With PET-OMAD-S (machine-learned potential), we obtain for rhombohedral In6O in No. 166 a lowest zone-center optical phonon frequency (negative if imaginary) of 25.50 cm-1.
With EAM (force field), we obtain for CoPt5 in P4/mmm a lowest zone-center optical phonon frequency (negative if imaginary) of 55.92 cm-1.
Calculations on orthorhombic CoAl2SO8 in No. 65 (under biaxial strain of -1.6% in the (001) plane) with HSE06 yield a cell volume per atom of 8.1 Å³ per atom.
Calculations on Pb5SnZnSe7 in R3m (-1% uniaxial strain along [0001]) with r²SCAN yield a calculated minimum direct energy gap of 0.655 eV.
With HSE06, we obtain for MgZnBi4Se8 in R3m a calculated E_gap of 0.91 eV.
With r²SCAN, we obtain for Ti6C3N2 in C2/m (-1% biaxial strain in the (010) plane) a cell volume per atom of 10.7 Å³ per atom.
Calculations on Fe11Si in Cmmm (no spin) with OFR2 yield a cell volume per atom of 10.0 Å³ per atom.
Calculations on tetragonal Hf5Ru3 in No. 123 with TPSS yield a D(E) averaged from about 0.2 eV below to about 0.2 eV above EF of 0.693 states/eV per atom.
Calculations on monoclinic TiSnPt2S8 in No. 12 (+1.6% [001] uniaxial strain) with PET-OMAD-S+D3(BJ) (machine-learned potential) yield a cell volume per atom of 19.1 Å³ per atom.
With r²SCAN, we obtain for tetragonal Ta2Co2Ag in No. 127 a calculated E_gap of 0.00 eV.
With r²SCAN, we obtain for rhombohedral PtAg in No. 166 (P = 7.5 GPa) an a-axis length of 2.766 Å, a lattice constant c of 27.99 Å, a density of 16.27 g/cm³, a mean nearest-neighbour (NN) spacing of 2.766 Å, a smallest first-neighbour distance of platinum of 2.766 Å and a longest Pt bond length in the first coordination shell of 2.822 Å.
Calculations on orthorhombic Hf3Zr2TiAu6 in No. 35 with PET-MAD-S 1.6 (machine-learned potential) yield a bulk modulus K of 126 GPa.
With AK13, we obtain for gamma-Ge3N4 in Fd-3m (-2.4% biaxial strain in the (110) plane) a directional harmonic mean hole mass ⟨1/mh*⟩⁻¹ of 0.955 m0 and a 50th-percentile optical transition energy of 9.186 eV.
Calculations on trigonal PbCdSnS3 in No. 156 with PBEsol yield a ΔEf of -0.50 eV atom⁻¹.
Calculations on W3Au in Pm-3n with PBEsol yield a ΔEf of 0.30 eV atom⁻¹.
Calculations on dolomite-type MgCdC2O6 in R-3 (-1.5% uniaxial strain along [11-20]) with r²SCAN yield a cell volume per atom of 10.3 Å³ per atom. Measurements on unstrained MgCdC2O6 (R-3) find a volume of 10.30 Å³/atom (diffraction).
Calculations on C6H2F4 in P21/c (at 4 GPa) with PET-OMat-S+D3(BJ) (machine-learned potential) yield a cell volume per atom of 9.4 Å³ per atom. In the lab, C6H2F4 (P21/c) at ambient pressure shows a volume of 11.81 Å³/atom (173 K, diffraction).
Calculations on orthorhombic RuNiAg5Al in No. 25 with SevenNet-l3i5 (machine-learned potential) yield a cell volume per atom of 16.1 Å³ per atom.
Calculations on HfAuGeSi in P4/nmm with HSE06 yield a calculated E_gap of 0.00 eV.
With r2SCAN+SOC, we obtain for trigonal CoPtPd2Si5 in No. 156 (-1.5% [0001] uniaxial strain) a cell volume per atom of 15.2 Å³ per atom.
With MACE-MPA-0 (machine-learned potential), we obtain for trigonal Sn4GeSi3 in No. 156 a cell volume per atom of 27.8 Å³ per atom.
Calculations on orthorhombic Pt3Ni3Cd2 in No. 47 (without spin polarization) with r²SCAN yield a D(E) averaged from about 0.2 eV below to about 0.2 eV above EF of 1.223 states/eV per atom and a ΔE relative to the ferromagnetic (FM) start of 90.90 meV per Ni atom.
Calculations on V2FePt9 in P4/mmm with PBEsol yield an elastic modulus C13 of 210.2 GPa, an elastic modulus C33 of 378.8 GPa, an elastic modulus C44 of 139.9 GPa, a maximum spin magnetic moment on a single atom of 3.325 μ_B, a Poisson's ratio (Hill) of 0.312 and a longitudinal wave speed cL in a polycrystal of 4.798 km s⁻¹.
With r2SCAN+rVV10, we obtain for Pb2HfSnO6 in P4/mmm a strong-absorption edge at α = 10 × 10⁴ cm⁻¹ of 3.917 eV, an optical reflectance for 589 nm light of 18.53 %, a n(589 nm) of 2.512, a 589 nm extinction coefficient of 0.000, a n(193 nm) of 2.317 and a 193 nm extinction coefficient of 1.588.